## Bi4S4Br3Cl (#6)
PET-MAD-S 1.6+D3(BJ) (machine-learned potential) results
G_Hill: 12.29 GPa
isotropic Young's modulus in the Voigt–Reuss–Hill (VRH) scheme: 31.35 GPa
maximum phonon frequency at Γ (simulation cell): 298.1 1/cm
mixing energy relative to BiSBr and BiSCl in the Pnma structure: 1.063 meV per atom
ν_VRH: 0.276

## hexagonal graphite (C), nanosheet, 4-layer-thick film
LDA results
cleavage energy: 0.15 J m-2

## Fe2O3 (#167), (0001) slab, 8.9 Å thick
PBE results
remark: doubtful
surface energy per unit area: 0.93 J m-2
experiment: Fe2O3 (haematite, R-3c): mean surface energy 1.357 J/m² (surface free energy in vacuo)

## Bi4Se4IBr3 (Pm)
r²SCAN results
calculated density: 6.420 g/cc
average nearest-neighbour interatomic distance: 2.851 angstrom
a-axis lattice constant: 8.470 angstrom
b: 4.163 angstrom
unit-cell parameter c: 11.14 angstrom
conventional unit-cell parameter β: 90.87 deg

## ZnCd2MgS4 (#8)
PET-OMAD-S+D3(BJ) (machine-learned potential) results
remark: without LO-TO splitting
highest-frequency Γ mode without LO–TO splitting: 363 1/cm

## IrSeTe (#146), neutral vacant selenium site (VSe) (site 2 of 2), 24-atom supercell, elemental reference states
vdW-DF-C09 results
remark: doubtful: it includes the strain energy of another functional's geometry
energy of formation: 2.34 eV

## SnSeS (P1), sheet, 1 layer
LDA results
remark: doubtful
conduction band minimum below the vacuum level: 5.57 eV

## ZrTe2 (#164)
rSCAN results
remark: doubtful: it includes the strain energy of another functional's geometry
heat of formation: -1.02 eV atom⁻¹
experiment: formation enthalpy -294.1 kJ/mol (powder, 298.15 K, fluorine combustion calorimetry)

## ordered Al0.5Ga0.5N (#115), (100) slab, 14.1 Å thick
PBEsol results
calculated smallest direct gap: 2.272 eV

## ordered As2S1.5Se1.5 (#8)
LDA results
remark: doubtful
average electron effective mass: 0.16 m₀

## AgCaAs (#194), (11-20) slab, 4.4 Å thick
PBE+D3(BJ) results
remark: doubtful: it includes the strain energy of another functional's geometry
surface energy per unit area: 1.12 J m-2

## ordered Mg0.6Zn0.4O (#12), neutral vacant magnesium site (VMg) (site 2 of 2), 30-atom supercell, elemental reference states
LDA results
energy of formation: 7.78 eV

## Ga4Se3S (Cm), sheet, 4 layers
rVV10 results
remark: doubtful
ionization energy: 5.22 eV

## GaAs (#36), substitutional tin impurity at the gallium site (SnGa), (10-10)-oriented, in-plane biaxial strain of +1%, 1 of 16 sites doped
AM05 results
calculated maximum bandgap in the neighbourhood of the Fermi energy: 0.260 eV
calculated E_gap (HOMO-LUMO): 0.000 eV
experiment: GaAs (phase not stated): band gap 1.42 eV (approximate, undoped)

## delafossite CoPtO2, (11-20) slab, 5.6 Å thick
PBEsol results
average nearest-neighbour interatomic distance: 1.875 angstrom
vertical distance between the film's topmost and bottommost nuclei: 4.192 angstrom
minimum nearest-neighbour distance: 1.836 angstrom

## ZrHf7C4N4 (#42)
PBEsol results
D(E) averaged from about 0.4 eV below to about 0.4 eV above E_F: 0.200 states/eV per atom